Computed values

| Crystal | Symmetry | System | measured | Functional | Remark | Result |
|---|---|---|---|---|---|---|
| SnGe2SiO8 | C2/m | - | - | PBE+D3 | - | calculated E_g 1.88 eV |
| CaF2 | P42/mnm | at 2.5 GPa | CaF2 (Fm-3m) at ambient pressure: smallest direct gap = 12.1 eV (far-UV reflectance) | HSE06@PBE | - | calculated lowest direct band-gap energy E_dir 9.266 eV |
| rhombohedral AlBiO3 | R3c, rhombohedral | - | - | AM05 | - | directionally averaged hole effective mass (harmonic mean) 1.614 m_0 |
| GaSc4Y3N8 | Pmmm, orthorhombic | - | - | DFT (PBEsol) | - | maximum first-shell N–neighbour separation r_max 2.384 angstrom |
| γ-Ge3N4 | Fd-3m | - | Ge3N4 (phase not stated): formation enthalpy = -15.7 kcal/mol (298 K) | DFT (PBE) | - | E_form 0.07 eV atom⁻¹ |
| 8H-SiC | P63mc, hexagonal | uniaxial strain ε = +0.75% along [11-20] | unstrained SiC (8H, P63mc): band gap = 2.86 eV (indirect, exciton gap) | optB88-vdW | - | calculated E_g 1.86 eV |
| HgLa4SrSe8 | I-4, tetragonal | - | - | HSE03 | - | calculated E_g 0.97 eV |
| MoHfS4 | - | ultrathin sheet, in-plane strain: +2.25%, biaxial | - | DFT (r2SCAN) | - | electron affinity (EA) 6.35 eV |
| HfRh3 | Pm-3m | - | - | r2SCAN+rVV10 | - | compression modulus 249 GPa |
| Pt2Mn5Re | Amm2, orthorhombic | uniaxial strain ε = -0.8% along [001] | - | DFT (PBEsol) | - | maximum first-shell Pt–neighbour separation r_max 2.677 angstrom; ⟨ε_⊥⟩ 0.204 % |
| Au3Zn | Pm-3m | - | - | DFT (PBEsol) | - | E_form -0.13 eV atom⁻¹ |
| GeSb2Te4 | I-4m2, tetragonal | - | GeSb2Te4 (phase not stated): formation enthalpy = -92 kJ/mol | DFT (PBE) | doubtful: it includes the strain energy of another functional's geometry | E_form 0.01 eV atom⁻¹ |
| CaMnBi2 | P4/nmm | +1.5% shear strain between [110] and [001] | unstrained CaMnBi2 (P4/nmm): band gap = 0 eV (a metal, no gap) | DFT (PBEsol) | not the ground state | calculated E_g 0.00 eV |
| AlPtCoTi | P4mm, tetragonal | - | - | DFT (PBE) | - | E_form -0.68 eV atom⁻¹ |
| CsRbMg2Cl6 | P-6m2 | -1% biaxial strain in the (0001) plane | - | DFT (PBE) | - | lattice parameter a 7.263 angstrom; lattice constant c 6.251 angstrom; calculated density 2.789 g/cm3; average distance from each atom to its closest neighbor 2.737 angstrom; shortest Cl–X distance (X in the first shell) 2.512 angstrom; maximum first-shell Cl–neighbour separation r_max 2.514 angstrom |
| MgCdSnO3 | P3m1 | - | - | HSE06@PBE | - | calculated lowest direct band-gap energy E_dir 1.185 eV |
| GeO2 | C2/c, monoclinic | - | - | DFT (PBEsol) | doubtful | directionally averaged hole effective mass (harmonic mean) 5.372 m_0 |
| ZrGeSi2O8 | C2/m, monoclinic | under an applied pressure of 4 GPa | - | AM05 | - | directionally averaged hole effective mass (harmonic mean) 1.481 m_0 |
| ZrHf2Ge2O10 | R3m, rhombohedral | - | - | vdW-DF | - | calculated lowest direct band-gap energy E_dir 2.158 eV |
| ordered PbSe0.6Te0.4 | C2/m, monoclinic | -0.8% isotropic strain within the (0001) plane | - | DFT (PBEsol) | - | strain energy E_s 0.821 meV per atom; average of the two in-plane principal stresses (tension taken as positive) -0.544 GPa |
| PtSn3Se8 | C2/m, monoclinic | -0.5% isotropic strain within the (001) plane | - | rev-vdW-DF2 | - | electron effective mass 0.32 m_0 |
| SnAu2InAg | P3m1, trigonal | under biaxial strain of +2.4% in the (10-10) plane, other dimensions fixed | - | DFT (PBE) | - | N(E) within ~0.2 eV of E_F 0.381 states/eV per atom; average of the two in-plane principal stresses (tension taken as positive) 2.767 GPa |
| ordered GaTe0.25Se0.75 | P3m1, trigonal | -1% isotropic strain within the (0001) plane | - | RPBE+D3 | - | strain energy E_s 1.782 meV per atom; average of the two in-plane principal stresses (tension taken as positive) -1.030 GPa |
| MoPtS4 | P2/m | - | - | rev-vdW-DF2 | - | average of the 6 shortest interatomic distances from the Mo site 2.426 angstrom |